Calculated properties

Within r2SCAN meta-GGA, MgRb₂CsBr₅ (#71) (biaxial ε_∥ = -0.75%, (100) plane) is found to have a maximum first-shell Cs–neighbour separation r_max of 3.941 Å and a strain perpendicular to the (100) plane of 0.415 %.
In the lab, InPO4 (Cmcm) shows a volume of 11.75 Å³/atom (diffraction). Within SevenNet-0 (machine-learned potential), InPO₄ (#216) is found to have a mean atomic volume of 22.9 Å³/atom.
ScLuSe₂BrCl (#25) was studied in DFT-LDA, where its mean atomic volume equals 25.5 Å³/atom.
Cs₃SO₄H (#215) was studied in HSE06 hybrid DFT, where its formation energy equals -1.51 eV atom⁻¹.
Within BEEF-vdW, PtSeS (#10) (remark: doubtful: it relaxed to a cell whose proportions differ from the given one's by over 8%) is found to have a formation energy of -0.35 eV atom⁻¹.
Within HSE03+SOC, Rb4SSe (P4/mmm) (-0.5% biaxial strain in the (001) plane) is found to have a calculated direct gap E_g,dir of 2.513 eV, a strain energy per atom of 0.203 meV/atom and a mean biaxial stress (tension positive) of -0.157 GPa.
Ga2AsSb (Cm) was studied in PET-OMat-S (machine-learned potential), where its lowest zone-centre optic mode frequency (negative when imaginary) equals 45.47 cm^-1.
Within rSCAN, TiNbAl2 (Pmn21) (remark: doubtful: it includes the strain energy of another functional's geometry) is found to have a mixing energy relative to TiAl and NbAl in the Pnma structure of -8.100 meV/atom.
As measured, unstrained ZnTe (F-43m) has a volume of 28.08 Å³/atom (diffraction). ZnTe (uniaxial [001] strain of +2.4%) was studied in PET-OMat-S (machine-learned potential), where its mean atomic volume equals 29.7 Å³/atom.
PbAl₂BaO₆ (#148) was studied in r2SCAN meta-GGA, where its lowest zone-centre optic mode frequency (negative when imaginary) equals 67.97 cm^-1.
HfVAl2 (P4/mmm) was studied in r2SCAN meta-GGA, where its phonon-limited basal-plane resistivity at 300 K equals 20.14 μΩ·cm, its e-ph resistivity at 300 K (I ∥ c) equals 21.18 μΩ·cm, its electron-phonon coupling constant λ equals 0.387 and its electron mean free path (EMFP) at 300 K equals 6.740 nm.
Within DFT (PBEsol), Zn₃Pt₂Sr (#191) (+3.38% shear deformation between [11-20] and [1-100]) is found to have a calculated energy band gap of 0.00 eV.